DFT results

InGaN2 (P-3m1) by PET-OMat-S (machine-learned potential) => volume 14 Å³/atom
Pd3In (Pm-3m), +1.6% uniaxial strain along [111] by PBEsol => volume 16 Å³/atom
V3PbC (Cmcm), at 16 GPa by OFR2 => volume 13 Å³/atom
Ba2Bi2O5 (P21/c), +0.75% uniaxial strain along [010] by r2SCAN => volume 19 Å³/atom
r-TiAl2, at 15 GPa by r2SCAN => volume 14 Å³/atom; vs observed: TiAl2 (Cmmm) at ambient pressure: volume = 16.09 Å³/atom (diffraction)
MnCr4Ir4 (Imm2) by r2SCAN (remark: not the ground state; doubtful) => volume 14 Å³/atom
V5S6 (P-31c) by PBEsol => volume 14 Å³/atom
In2Ga2Al3P7 (R3m) by r2SCAN => volume 22 Å³/atom
TaCu2 (Fd-3m) by MACE-MPA-0 (machine-learned potential) => volume 14 Å³/atom
RuAu3Al4 (P4/mmm) by HSE06 => volume 15 Å³/atom
Ni6CuGe (P-6m2) by MACE-MPA-0 (machine-learned potential) => volume 11 Å³/atom
3R graphite (C), +0.75% uniaxial strain along [11-20] by r²SCAN+rVV10 => volume 9 Å³/atom; vs observed: unstrained C (R-3m): volume = 8.74 Å³/atom (diffraction)
SrMg4O5 (C2/m), +4.5% biaxial strain in the (001) plane by PBEsol => volume 11 Å³/atom
Zr2Te (Cmcm), +3% biaxial strain in the (010) plane by PBEsol => volume 22 Å³/atom
ScTaCoSi2 (C2/m), at 4 GPa by PBEsol => volume 14 Å³/atom
C3I3P3 (R-3c), at 3 GPa by PET-OMat-S+D3(BJ) (machine-learned potential) => volume 22 Å³/atom
PbSiC2 (Pmm2), at 1.5 GPa by r²SCAN+rVV10 => volume 15 Å³/atom
La3CuZrS7 (P63), +1.2% biaxial strain in the (10-10) plane by HSE06 => volume 24 Å³/atom
Sn3Sc2Se3Te3 (C2/m) by PBEsol => volume 27 Å³/atom
Hf3NbCN3 (Amm2) by r2SCAN => volume 12 Å³/atom
SrTeSe2 (P4mm) by HSE06 => volume 29 Å³/atom
NaCaLuH6 (P-6), +1.6% biaxial strain in the (11-20) plane by PET-OMat-S+D3(BJ) (machine-learned potential) => volume 11 Å³/atom
Li2O (Pnma), +1.5% uniaxial strain along [001] by PBEsol => volume 8 Å³/atom; vs observed: unstrained Li2O (Fm-3m): volume = 8.22 Å³/atom (diffraction)
L12 ZrPt3 (Pm-3m) by r2SCAN => volume 16 Å³/atom; vs observed: volume = 15.88 Å³/atom (diffraction)